Simulation summary

Compound  Symmetry  System  Method  Remark  Result  observed
Al1 B1 Ba1 F2 O3  P6̄2c  -  PBEsol  doubtful  direction-averaged hole mass m_h (harmonic mean) 4.406 mₑ  -
Pt6 Si2 Ti1  P6̄  -  PET-OMat-S (machine-learned potential)  -  mean atomic volume 15 Å^3/atom  -
GeSe  -  sheet, +3% biaxial strain in its plane  PBE  -  VBM depth below vacuum 5.0 eV  -
FePt  R-3m  -  PBE  -  volumetric mass density 14.79 g cm⁻³; mean nearest-neighbor separation 2.697 Å; unit-cell edge length a 2.726 Å; unit-cell edge length c 13.14 Å; average of the 12 shortest interatomic distances from the Fe site 2.711 Å  FePt (P4/mmm): density = 15.5 g/cm³ (equiatomic permanent-magnet alloy)
Pt2Hg2O7  Fd-3m  -  PET-OMAD-S (machine-learned potential)  -  mean atomic volume 12 Å^3/atom  -
Ag1 Ga1 S1 Se1  Cm  on the lattice of InGaSSe  PBE+D3(BJ)  -  DOS near E_F (about ±0.2 eV) 0.555 states/eV per atom; mean carrier speed at the Fermi energy 3.072 10⁵ m/s  -
Ag₂PbO₂ (silver plumbite)  C2/c  +3% biaxial strain in the (001) plane  PBE  -  unit-cell edge length a 9.062 Å; unit-cell parameter b 9.403 Å; unit-cell edge length c 6.306 Å; volumetric mass density 7.840 g cm⁻³; mean nearest-neighbor separation 2.146 Å; shortest bond length from Pb to its first coordination sphere 2.284 Å  Ag2PbO2 (C2/c): b = 8.704 Å (crystal structure refinement, on the paper's own axes)
Ru2CoNiAl4  Cmmm  -2% biaxial strain in the (001) plane  SCAN  -  DOS near E_F (about ±0.2 eV) 0.439 states/eV per atom  -
PbGeI4  C2/m  -  PBE  -  I-site bond distance averaged over the first neighbor shell 3.583 Å  -
In1 O6 Sc1 Y2  R3  -  MACE-MPA-0 (machine-learned potential)  -  shear modulus (VRH average) 62.76 GPa; E_VRH 164.4 GPa; C11 256.9 GPa; C12 132.7 GPa; C13 90.03 GPa; C33 186.2 GPa  -
naquite (iron monosilicide)  -  at 2 GPa  LDA  -  lowest zone-centre optic mode frequency (negative when imaginary) 216.6 cm-1  -
Pb1 Se2 Zn1  P3m1  -  TASK  -  m_e* 0.42 mₑ  -